Simulation summary

A (001)-oriented surface of PrSc3(BO3)4 (praseodymium scandium borate) (#15) (terminated by 2 O over Sc, from the bulk band edges) was studied in hybrid DFT (HSE06) (remark: 4f levels left out), where its ionization potential equals 7.99 eV.

Within DFT (r2SCAN), a (10-11)-oriented rhombohedral tetraboron carbide surface (terminated by half a layer of B over C, from the bulk band edges) is found to have an ionization potential of 6.67 eV.

A (20-1)-oriented surface of Cs2U2O7 (caesium diuranate) (#12) (terminated by O over O and U, from the bulk band edges) was studied in hybrid DFT (HSE06), where its ionization potential equals 5.71 eV.

The (01-1) surface of BaSi7P10 (P1) (ending in P over Si, from the bulk band edges) was studied in hybrid DFT (HSE06), where its ionization potential equals 6.02 eV.

Within hybrid DFT (HSE06), a (110)-oriented Ge2SiO6 surface (#15) (terminated by O over Ge, from the bulk band edges) is found to have an ionization potential of 9.11 eV.

A (110)-oriented surface of PbSe2 (lead diselenide) (#205) (terminated by PbSe2 (out of Pb2Se2) over Se, from the bulk band edges) was studied in r²SCAN+rVV10, where its ionization potential equals 4.20 eV.

a (100)-oriented Eu2PdH4 surface (#62) (terminated by half a layer of Eu2H2 over Eu, 3 H, Pd, Pd, 3 H, Eu and Eu2H2, from the bulk band edges) was studied in hybrid DFT (HSE06) (remark: The ionisation energy lies outside the usual range, so it may be wrong), where its ionization potential equals 2.48 eV.

Within hybrid DFT (HSE06), a (101)-oriented Ba4Zr3TiO12 surface (#123) (terminated by O (out of BaO) over TiO (out of TiO2), O (out of BaO), ZrO (out of ZrO2) and BaO, from the bulk band edges) is found to have an ionization potential of 6.96 eV.

Within hybrid DFT (HSE06), the (10-1) surface of Bi2InCrO6 (P21/c) (ending in 2 O over O, Bi2InCr, O, 2 O and O, from the bulk band edges) is found to have an ionization potential of 5.61 eV.

The (101) surface of Mg2ZnMoN4 (I-42m) (ending in half a plane of Zn over N, from the bulk band edges) was studied in DFT (r2SCAN), where its ionization potential equals 5.04 eV.

Within DFT (r2SCAN), a (101)-oriented CuInSeS surface (#24) (terminated by Cu over Se, from the bulk band edges) is found to have an ionization potential of 5.09 eV.

a (0001)-oriented BaHfSi3O9 surface (#188) (terminated by half a layer of BaHf over 3 O, from the bulk band edges) was studied in hybrid DFT (HSE06), where its ionization potential equals 4.46 eV.

Within hybrid DFT (HSE06), a (20-1)-oriented Ag2RuO2F4 surface (#12) (terminated by 2 F over Ag, from the bulk band edges) is found to have an ionization potential of 8.39 eV.

The (100) surface of Sr2SeS (P4/mmm) (ending in half a plane of SrSe over SrS, from the bulk band edges) was studied in r²SCAN+rVV10, where its ionization potential equals 5.05 eV.

a (100)-oriented Bi3AsSe3 surface (#11) (terminated by Se over Bi, from the bulk band edges) was studied in r²SCAN+rVV10, where its ionization potential equals 5.14 eV.

A (111)-oriented surface of TlI (thallium monoiodide) (#63) (terminated by I over Tl, from the bulk band edges) was studied in r²SCAN+rVV10, where its ionization potential equals 5.75 eV. As measured, TlI (Cmcm) has an ionisation energy of 5.6 eV (p-type).

a (010)-oriented Ti3SnO8 surface (#71) (terminated by 2 O over Ti3SnO4, from the bulk band edges) was studied in DFT (r2SCAN), where its ionization potential equals 7.79 eV.

Within r²SCAN+U, the (100) surface of cubic RbNiF3 (Pm-3m) (ending in NiF2 over RbF, from the bulk band edges) is found to have an ionization potential of 7.79 eV.

Within r²SCAN+U, the (100) surface of SnVO(PO4) (P-1) (ending in O over Sn, from the bulk band edges) is found to have an ionization potential of 4.76 eV.

a (111)-oriented lacunar spinel AlMo4S8 surface (#216) (terminated by Al over S, from the bulk band edges) was studied in DFT (r2SCAN), where its ionization potential equals 6.00 eV.

Within hybrid DFT (HSE06), a (001)-oriented surface of Zn3(BO3)2 (trizinc diborate) (#2) (terminated by O over ZnB, from the bulk band edges) is found to have an ionization potential of 8.17 eV.

Within r²SCAN+rVV10, a (01-12)-oriented Rb3Sc2Cl9 surface (#167) (terminated by half a layer of Cl over Rb, from the bulk band edges) is found to have an ionization potential of 7.63 eV.

Within hybrid DFT (HSE06), the (0001) surface of CrS2 (R3m) (ending in S over Cr, from the bulk band edges) is found to have an ionization potential of 6.88 eV.

Within r²SCAN+rVV10, a (0001)-oriented 2H epsilon-gallium monoselenide surface (terminated by Se over Ga, from the bulk band edges) is found to have an ionization potential of 5.27 eV. When GaSe (P-6m2) is measured, the ionisation energy is 5.4 eV (ultraviolet photoemission in ultrahigh vacuum).